formula & symmetry & case & functional & net magnetization [μB/atom] & expt. \\
\hline
Fe4Co & Fmmm & - & RPBE & 2.3 & - \\
Ruddlesden–Popper FeSr$_{2}$O$_{3}$F & - & biaxially strained by +1% in the (001) plane, cell otherwise fixed & r²SCAN & 0.7 & - \\
lacunar spinel V$_{4}$GeS$_{8}$ & - & - & PW91 & 0.3 & - \\
Al$_{2}$EuSi$_{2}$ & #164 & same cell size and shape as CaAl$_{2}$Si$_{2}$ & PBEsol & 1.4 & unstrained Al2EuSi2 (P-3m1): saturation moment per atom 1.4 μB (single crystal, in a saturating field, 2 K, SQUID magnetisation) \\